Computed values

CoGaGe [Pnma, #62] by r2SCAN -> formation energy from the elements -0.07 eV per atom
LiAlSe2 [I-42d, #122] by the RPA on formation and cohesion (on r2SCAN's orbitals) -> atomisation energy per atom within the random phase approximation (RPA) 3.67 eV per atom, RPA energy of formation ΔEf -1.322 eV per atom
KLiS [P4/nmm, #129] by AFQMC on cohesion (with the RPA's size correction) -> E_coh (AFQMC) 3.28 eV per atom, ratio of the correlation contribution to the total cohesive energy 32 %
CaPbTi2O6 [Pmn21] by HSE06 -> calculated energy gap 2.97 eV
CuAlTeS [I2_12_12_1, #24] by r2SCAN+rVV10 -> first-step gravimetric O2 capacity 1.3 %
Sc2GeSe [R-3m, #166] by r2SCAN -> formation energy from the elements -1.42 eV per atom
Ca3Bi2O [Cmcm] by r2SCAN+rVV10 -> net magnetic moment μ 0.00 μB per atom
tetragonal DyNbO4 by r2SCAN (remark: 4f moments left out) -> net magnetic moment μ 0.00 μB per atom
KWSbO6 [Ima2] by r2SCAN -> average volume per atom 15.2 Å^3/atom
BaZn(BO3)F [P-6, #174] by the RPA on the bulk modulus (on r2SCAN's orbitals) -> B_RPA 93.5 GPa
Ti4MoCo [P3m1] by r2SCAN -> bulk modulus 136 GPa
ZrNiSn half-Heusler by HSE06 -> calculated Eg^dir 1.23 eV, bandgap calculated with spin–orbit coupling (SOC) 0.58 eV; vs experimental value: smallest direct gap = 1.0 eV (half-Heusler, single crystal, optical reflectivity with Kramers-Kronig analysis), band gap = 0.66 eV (half-Heusler, single crystal, ARPES)